At the r2SCAN+D3(BJ) level, C3H20N4O10 (Fmm2) shows an enthalpy of formation of -0.92 eV per atom.
At the HLE17 level, Ca2GeSe4 (Cmmm) shows a median of the energy distribution of optical transitions of 4.479 eV.
According to RPA@r2SCAN, monoclinic NaHO (P21/m) (remark: doubtful: it includes the strain energy of another functional's geometry) has an enthalpy of formation of -1.46 eV per atom. Experimentally, NaHO (rhombic, Cmcm) has a formation enthalpy of -425 kJ/mol (298 K).
According to HSE06 hybrid DFT, RhYH6 (R-3m) (-3% [0001] uniaxial strain) has an average strain perpendicular to the loading direction of 0.627 %.
At the TASK level, LiYBaTe3 (Cmcm) shows an electron band mass of 0.44 m_0.
At the B3LYP level, CaOF (C2/m) (+3.6% biaxial strain in the (001) plane) shows a computed lowest direct bandgap of 6.442 eV.
According to HSEsol, RuFeN4 (P21212) has a density of states within about 0.4 eV of the Fermi energy of 0.175 states/eV per atom.
According to PET-OMat-S (machine-learned potential), CoRuMoNb (F-43m) has a polycrystalline P-wave velocity of 5.173 km/s, a polycrystalline transverse sound velocity of 2.301 km/s and a Debye temperature from elastic constants of 315.2 K.
According to r2SCAN meta-GGA, AgSrAsS4 (I-4) has an electron band mass of 3.69 m_0.
According to DFT (PBEsol), Ag5Au2 (I4/mmm) (remark: without LO-TO splitting) has a top zone-centre optical mode of 175 cm⁻¹.
According to DFT (PBEsol), In3P2Sb (I4/mmm) (P = 1 GPa) has a density of states within about 0.2 eV of the Fermi energy of 0.498 states/eV per atom.
According to HSE06 hybrid DFT, AgCo2Sn4 (R-3m) has a computed VBM–CBM gap of 0.00 eV.
According to r2SCAN meta-GGA, W7Al (P4/mmm) has a computed VBM–CBM gap of 0.00 eV.
At the MACE-MPA-0 (machine-learned potential) level, L12 PtFe3 (Pm-3m) shows a V/N of 13.1 A^3/atom. As measured, it has a volume of 14.49 Å³/atom (diffraction).
According to PET-OMat-S (machine-learned potential), Cu2BaAs2 (P4/nmm) has a V/N of 20.3 A^3/atom.
According to rev-vdW-DF2, SnNbTiS6 (P-31c) has a V/N of 20.9 A^3/atom.